{"formula": "tetragonal Ag2AuSb", "sg": "I4/mmm", "xc": "r²SCAN, from the Fermi surface", "mean intraband plasma frequency [eV]": 7.16}
{"formula": "tetragonal Pb4HfTi3O12", "sg": "I4mm", "xc": "r2SCAN", "theoretical band gap Eg [eV]": 2.4}
{"formula": "orthorhombic LiY2AlB8 (111) surface", "sg": "Amm2", "xc": "PBEsol", "surface formation energy [J m⁻²]": 2.2}
{"formula": "trigonal ScAl5N5", "sg": "P3m1", "xc": "r²SCAN, from the optical spectrum", "intraband plasma energy ħω_p [eV]": 2.09}
{"formula": "orthorhombic copper metagermanate", "sg": "Pmma", "case": "temperature: 300", "xc": "Boltzmann equation in PET-MAD, on a structure that the potential relaxed and DFT didn't", "average phonon thermal conductivity at room temperature from Boltzmann transport with an ML potential [W/m·K]": 10.00, "phonon thermal conductivity in the direction of highest conductivity at room temperature from Boltzmann transport calculations with an ML potential [W/m·K]": 21.86, "min. principal κL (300 K, BTE, MLIP) [W/m·K]": 2.04, "κL,max/κL,min at room temperature (MLIP, BTE)": 10.71, "direction-averaged LTC in the isotopically pure limit at room temperature (MLP-based phonon BTE) [W/m·K]": 10.12, "average phonon linewidth as a percentage of frequency at room temperature from a BTE calculation with a machine learning potential (MLP) [%]": 1.91}
{"formula": "rhombohedral KTl6In7S14", "sg": "R-3", "case": "temperature: 600, bands: hse06, carriers: electrons, doping: 19", "xc": "derived from AMSET without the carriers' screening of phonons (r²SCAN's bands fitted to HSE06's, with spin-orbit coupling), and from the phonons' Boltzmann equation (r²SCAN)", "n-type zT_max at 600 K with κ_lat extrapolated from 300 K": 1.03}
{"formula": "GaMoO4", "sg": "I41md", "xc": "r²SCAN+U", "magnetization M [μB/atom]": 0.0}
{"formula": "CaSn(CO3)2", "sg": "P1", "xc": "HSE06", "theoretical band gap Eg [eV]": 4.8}
{"formula": "tetragonal Ag2ZnSiTe4", "sg": "I-42m", "xc": "HSE06", "theoretical band gap Eg [eV]": 0.9}
{"formula": "trigonal tellurium disulfide", "sg": "P-3m1", "xc": "vdW-DF-cx", "remark": "with spin-orbit coupling", "energy above the convex hull of competing phases [meV per atom]": 33}
{"formula": "rhombohedral FeCr3O6", "sg": "R3", "xc": "r²SCAN+U", "E_form [eV atom⁻¹]": -2.2}
{"formula": "rhombohedral LaCo4Sn3Sb9", "sg": "R3", "case": "temperature: 300", "xc": "Boltzmann equation in r²SCAN+rVV10", "directionally averaged lattice thermal conductivity κL at room temperature from the r2SCAN phonon BTE [W/m·K]": 4.06, "lowest directional κL at room temperature (r2SCAN, phonon BTE) [W/m·K]": 3.91, "κL,max/κL,min at room temperature (r2SCAN, BTE)": 1.11, "average phonon linewidth-to-frequency ratio at room temperature from the Boltzmann transport equation with r2SCAN [%]": 0.75, "off-diagonal share of the lattice thermal conductivity at room temperature from r2SCAN Boltzmann transport [%]": 4.26}
{"formula": "rhombohedral magnesium hafnate", "sg": "R3c", "xc": "r2SCAN", "r2SCAN-BTE κl ∥ a at room temperature [W/m·K]": 11.36, "b-axis lattice thermal conductivity at room temperature from the Boltzmann transport equation with r2SCAN [W/m·K]": 11.36, "lattice thermal conductivity along the c axis at room temperature (BTE, r2SCAN) [W/m·K]": 13.54, "phonon mean free path at 50% cumulative lattice thermal conductivity at room temperature (BTE, r2SCAN) [nm]": 72.9, "mean κ_lat at room temperature with no phonon–isotope scattering (r2SCAN phonon BTE) [W/m·K]": 12.19, "four-phonon scattering fraction for heat-carrying modes at room temperature from the Boltzmann transport equation with r2SCAN [%]": 4.0}
{"formula": "tetragonal platinous sulfide", "sg": "P4_2/m", "xc": "r²SCAN with spin-orbit coupling", "E_inv (r2SCAN, negative for inverted bands) [eV]": 0.41}
{"formula": "tetragonal TaIr", "sg": "P4/mmm", "xc": "PBEsol", "volume [Å³/atom]": 16, "measured": "TaIr (Pmma): volume 15.47 Å³/atom (diffraction)"}
{"formula": "Co4AlSi6P", "sg": "P-43m", "case": "spin-orbit: if heavy", "xc": "phonons alone in r²SCAN, at 300 K", "phonon contribution to the electrical resistivity at room temperature [micro-ohm cm]": 13.63, "electron λ_mfp (300 K, r2SCAN, any SOC correction applied) [nm]": 8.4}